In2F3 [C2/m], (110) surface, 8.2 Å film by LAK -> ionization potential (IP) 5.31 eV
SrNiGe2 (strontium nickel germanide) [R-3m], neutral Ge vacancy (V(Ge)), 32-atom supercell, referenced to the pure elements by HSE06 (remark: doubtful: it includes the strain energy of another functional's geometry) -> formation enthalpy 1.56 eV
Sc4IrNiCu2 intermetallic [R-3m], Fe atom occupying a Ni lattice site (Fe(Ni)), 1/4 substitution by r2SCAN+SOC -> N(E) within ~0.4 eV of EF 0.626 states/eV per atom
NiCr2O4 (nickel chromium oxide) [I4_1/amd] by PBEsol+DMFT -> maximum PM-phase persistent d-shell moment 2.893 Bohr magnetons, largest instantaneous d-shell magnetic moment 3.045 Bohr magnetons
Zr4FeCo [I422], Hf substituting for Zr, 1 in 16 by PBEsol -> N(E) within ~0.4 eV of EF 1.082 states/eV per atom
Hg2Zn5S4Se3 [Cm], neutral S vacancy (V(S)) (site 2 of 4), cell size N_atoms = 42 by HSE06 -> calculated largest gap near EF 0.834 eV, calculated energy gap between occupied and unoccupied states 0.834 eV
HfTaSi (hafnium tantalum silicide) [P4/nmm], (100) surface plane, 5.7 Å thick layer by HSE06 (remark: doubtful: it includes the strain energy of another functional's geometry) -> E_surf 2.66 J/m²
HfTi2C2N [P3m1], neutral C vacancy (next to 6 Ti), 54-atom cell, from the pure elements by HSE06 (remark: doubtful: it includes the strain energy of another functional's geometry) -> formation enthalpy 1.21 eV
α-UB2C, (001) surface plane, 4.1 Å thick layer by rVV10+SOC -> workfunction 4.61 eV
gamma-Y2Si2O7 [P2_1/c], S atom occupying an O lattice site (S(O)) (site 3 of 4), 2.38% S substitution by HSE06 -> cell length a 4.717 Å, lattice parameter b 10.88 Å, unit cell dimension c 5.635 Å, average distance from the dopant site to its nearest neighbor 2.090 Å, relative variation of the volume per atom 1.354 %
MgAu3Zn4 intermetallic [C2/m], (010) surface plane, 9.1 Å thick layer by r2SCAN -> N(E) within ~0.2 eV of EF 0.268 states/eV per atom
CdCN2 [R-3m] by PET-MAD-S 1.6 (machine-learned potential) -> cell volume per atom 13.2 Å³/atom [expt.: volume 13.10 Å³/atom (diffraction)]
Nb7Rh [R-3m], neutral H interstitial, 32-atom cell, Nb-rich by r2SCAN -> formation enthalpy -0.21 eV
MgY2CrB (magnesium yttrium chromium boride) [P4/mmm] by HSE06 -> elastic modulus C13 26.02 GPa, elastic modulus C33 135.7 GPa, elastic modulus C44 31.06 GPa, maximum site-projected spin moment 3.215 Bohr magnetons, Poisson's ratio (Voigt–Reuss–Hill average) 0.262, polycrystalline longitudinal sound velocity 5.366 km s⁻¹
Sr2VN3 (strontium vanadium nitride) [C2/c], (001) surface plane, 12.2 Å thick layer by r2SCAN -> E_surf 1.04 J/m²
In2Te5 (indium telluride) [C2/m], two-dimensional crystal, layer number N = 1 by r2SCAN+D3(BJ)-ATM -> ionization potential (IP) 5.21 eV
WN2 (tungsten nitride) [P6_422], (10-11) surface plane, 7.9 Å thick layer by r2SCAN -> E_surf 1.66 J/m²
CuZn2Al intermetallic [Pmmn], (100) surface plane, 8.6 Å thick layer by r2SCAN (remark: doubtful) -> N(E) within ~0.2 eV of EF 0.240 states/eV per atom
CaRhP (calcium rhodium phosphide) [P2_13], (001) surface plane, 12.3 Å thick layer by r2SCAN -> E_surf 1.38 J/m²
ZrAgAl [Cmcm] by PBEsol -> compression modulus 116 GPa
In4Se3S, two-dimensional crystal by LDA (remark: doubtful: it includes the strain energy of another functional's geometry) -> E_form -0.46 eV/atom
NbWGe4 [C2/m], (110) surface, 6.2 Å film by PBEsol -> N(E) within ~0.2 eV of EF 0.619 states/eV per atom
Li3RuO4 (lithium ruthenium oxide) [P2/c], Cl atom occupying an O lattice site (Cl(O)) (next to 5 Li and 1 Ru), 1/16 substitution by HSE06 -> cell length a 5.205 Å, lattice parameter b 5.959 Å, unit cell dimension c 5.159 Å, average bond length at the dopant site (6 nearest neighbors) 2.319 Å, relative variation of the volume per atom 5.795 %
Li2V2Os2SnPb [P-4m2] by LDA (remark: doubtful: it includes the strain energy of another functional's geometry) -> ΔH_mix relative to LiVOsSn (F-43m) and LiVOsPb (F-43m) -0.051 meV per atom